Calculations on ScNi5 (P6/mmm) (-2.4% uniaxial strain along [0001]) with RPBE yield a mean atomic volume of 13.1 Å³/atom. Experimentally, unstrained ScNi5 (P6/mmm) has a volume of 12.34 Å³/atom (diffraction).
With PET-OMat-S (machine-learned potential), we obtain for PbHgSSe (R3m) a mean atomic volume of 33.1 Å³/atom.
With PET-MAD-S 1.6 (machine-learned potential), we obtain for Ti3AlN (No. 221) (at 6 gigapascals) a mean atomic volume of 13.4 Å³/atom.
Calculations on Pb3Ge (C2/m) with PBE yield a mean atomic volume of 29.0 Å³/atom.
With r²SCAN, we obtain for BiNbO4 (I-4m2) a mean atomic volume of 16.0 Å³/atom. When BiNbO4 (P-1) is measured, the volume is 13.55 Å³/atom (diffraction).
With MACE-MPA-0 (machine-learned potential), we obtain for PbRuO3 (No. 221) (at 2.5 gigapascals) a mean atomic volume of 12.7 Å³/atom.
With r²SCAN, we obtain for Pb2CGe (No. 115) a mean atomic volume of 25.0 Å³/atom.
With r²SCAN, we obtain for α-WB (I41/amd) a mean atomic volume of 10.4 Å³/atom. As measured, it has a volume of 10.27 Å³/atom (diffraction).